{"compound": "Ge2Si", "space_group": "I-4m2, No. 119", "system": "+1% biaxial strain parallel to (001)", "method": "DFT-LDA", "volume [Å^3/atom]": 21.8}
{"compound": "H2NbSc", "space_group": "Pmmm, No. 47", "system": "+2.4% biaxial strain parallel to (100)", "method": "GGA-PBE", "calculated bandgap [eV]": 0.00}
{"compound": "GeSi4", "space_group": "R3m, No. 160", "system": "-0.75% uniaxial deformation along [11-20]", "method": "Tersoff (force field)", "strain energy [meV per atom]": 0.505, "applied uniaxial stress (σ > 0 for tension) [GPa]": -1.053}
{"compound": "wurtzite CdS", "space_group": "P63mc", "system": "+2% biaxial strain in the (0001) plane", "method": "CHGNet 0.3.0+D3(BJ) (machine-learned potential)", "minimum optical phonon frequency ω_min at the Γ point (imaginary modes negative) [cm^-1]": 37.95}
{"compound": "zinc-blende ZnS", "space_group": "F-43m", "system": "-3.6% biaxial strain in the (001) plane", "method": "GGA-PBEsol", "volume [Å^3/atom]": 18.6, "measured": "unstrained ZnS (F-43m): volume = 20.51 Å³/atom (diffraction)"}
{"compound": "Co3Mn2RuO8", "space_group": "C2/m", "method": "PBE+U", "maximum atom-resolved spin moment [Bohr magnetons]": 3.930}
{"compound": "AgCuNiSn", "space_group": "Pmn21, No. 31", "method": "MACE-MPA-0 (machine-learned potential)", "volume [Å^3/atom]": 15.4}
{"compound": "BaNi3Tl6", "space_group": "Cmcm, No. 63", "method": "GGA-PBE", "net magnetization [Bohr magnetons per atom]": 0.00}
{"compound": "ReS2Te2Zr", "space_group": "P-6m2, No. 187", "method": "DFT-LDA", "density of states N(E) averaged over approximately E_F ± 0.2 eV [states/eV per atom]": 0.966}
{"compound": "w-boron nitride", "method": "r2SCAN0", "calculated bandgap [eV]": 7.62, "measured": "BN (phase not stated): band gap = 6.4 eV (300 K, indirect)"}
{"compound": "mercury thiogallate (HgGa2S4)", "space_group": "Ama2, No. 40", "system": "+1.2% biaxial strain parallel to (001)", "method": "GGA-PBEsol", "volume [Å^3/atom]": 22.8, "measured": "unstrained HgGa2S4 (I-4): volume = 22.21 Å³/atom (diffraction)"}
{"compound": "ZnHgTe2", "space_group": "P-4m2", "system": "+0.5% biaxial strain in the (001) plane", "method": "PET-MAD-S 1.6 (machine-learned potential)", "volume [Å^3/atom]": 31.9}